## Pb2HfZrO6 (space group Fm-3m)
HSE06 hybrid DFT results
remark: doubtful: it includes the strain energy of another functional's geometry
energy of formation: -2.50 eV/atom

## beta-acetonitrile (C2H3N)
HSE06+D3 results
theoretical smallest direct gap: 8.417 eV
hole mass (harmonic mean over directions): 2.047 m_e

## C16H4Cl4N4 (space group P-1), at 1.5 GPa
HSE06+D3 results
lattice constant a: 5.664 Å
lattice constant b: 6.124 Å
lattice constant c: 10.01 Å
density: 1.972 g/cm³
mean distance to the nearest neighbour: 1.312 Å
shortest distance from Cl to its first shell of neighbours: 1.700 Å

## BeZnGe2N4 (space group Aem2, No. 39)
r2SCAN meta-GGA results
volume: 10.3 Å³/atom

## HfSn3S4Se2Te2 (space group Cm, No. 8), under biaxial strain of -2.4% in the (001) plane
r2SCAN+D3(BJ) results
volume: 25.4 Å³/atom

## Ca3Cu7MgZn (space group R-3m, No. 166), R-3m-ordered, unlike-pair fraction 100%
r2SCAN meta-GGA results
density of states within about 0.4 eV of the Fermi level: 0.457 states/eV per atom
energy relative to the R3m order: 0.508 meV/atom

## ScAgSn2Se4 (space group P1, No. 1)
M11 results
theoretical band gap: 5.05 eV

## Rb2I3BrF2 (space group Pmm2, No. 25)
PET-MAD-S 1.6+D3(BJ) (machine-learned potential) results
volume: 33.0 Å³/atom

## Y6IrO12 (space group R-3, No. 148)
DFT (PBEsol) results
remark: doubtful
mean electron mass: 1.88 m_e

## Sc3Zr3MnSb2 (space group P-62m, No. 189), at 1 gigapascals
DFT (PBEsol) results
volume: 20.9 Å³/atom

## M'-type yttrium tantalate, shear strain of +1.2% between the [010] and [001] directions
DD-r2SCANH results
theoretical band gap: 6.67 eV
experiment: YTaO4 (P2/c): optical gap 5.1 eV (at an unstated temperature, from absorption and luminescence, on a powder)

## Hf3MoCo2Ge3 (space group Amm2, No. 38)
HSE06 hybrid DFT results
energy of formation: -0.52 eV/atom

## ordered Ga0.375Al0.625N (space group Pm, No. 6), Pm-ordered, unlike-pair fraction 58%
SevenNet-0+D3(BJ) (machine-learned potential) results
energy relative to the Pm order with 50% unlike pairs: -2.672 meV/atom

## CaZrSeO6 (space group P312, No. 149)
DFT (PBEsol) results
bulk modulus: 105 GPa

## CdMoN2 (space group P6_3mc, No. 186), at the lattice parameters of ZnMoN2
SCAN results
density of states within about 0.2 eV of the Fermi level: 0.059 states/eV per atom

## Ca2BO3F (space group R-3c, No. 167)
DFT (PBEsol) results
shear modulus (Hill average): 8.28 GPa
Young's modulus (Hill average): 23.66 GPa
elastic constant C11: 80.15 GPa
elastic constant C12: 43.11 GPa
elastic constant C13: 44.68 GPa